Simulation summary

NbIrSi (Pnma) by optB88-vdW (remark: doubtful: it includes the strain energy of another functional's geometry) -> energy of formation -0.76 eV/atom
TaNbS8 (P422) by TPSS (remark: doubtful: it includes the strain energy of another functional's geometry) -> energy of formation -0.55 eV/atom
cuprous hydride (CuH) (P63mc), (0001) plane strained biaxially by +1.2% by LDA -> mean electron mass 0.16 m_e
ThBi (Imma) by LDA (remark: doubtful: it includes the strain energy of another functional's geometry) -> energy of formation -0.38 eV/atom
NbMoSe4 (R3m), pressure: 8 GPa by rev-vdW-DF2 -> density of states within about 0.4 eV of the Fermi level 0.377 states/eV per atom
BAl3PSb3 (R3m) by LDA -> density of states within about 0.2 eV of the Fermi level 0.087 states/eV per atom
cesium hexafluorobromate(V) (CsBrF6) (R-3m), uniaxially strained by -3% along [0001] by HSE06 -> volume 19.6 Å³/atom; vs experiment: unstrained CsBrF6 (R-3): volume 17.48 Å³/atom (diffraction)
Ti3Co3NiPtAl2 (Cm), -3.6% uniaxial strain along [010] by r2SCAN -> density of states within about 0.2 eV of the Fermi level 0.526 states/eV per atom, spin polarisation near the Fermi level 21.34 %, largest spin moment on one atom 1.420 μB, energy relative to the unstrained cell 5.833 meV/atom, uniaxial stress, positive in tension -4.580 GPa
BaMgAg2As2O8 (P-3) by SevenNet-0 (machine-learned potential) -> bulk modulus 72 GPa
C6H18Si2Te (C2/c) by rVV10 -> energy of formation -0.24 eV/atom
WTa6 (I4/mmm) by LDA -> density of states within about 0.2 eV of the Fermi level 1.186 states/eV per atom
TiPtTe4 (P2/m) by r2SCAN+D3(BJ) -> density 7.767 g/cm³, mean distance to the nearest neighbour 2.719 Å, lattice constant a 6.049 Å, lattice constant b 3.941 Å, lattice constant c 6.755 Å, β of the conventional cell 90.46 °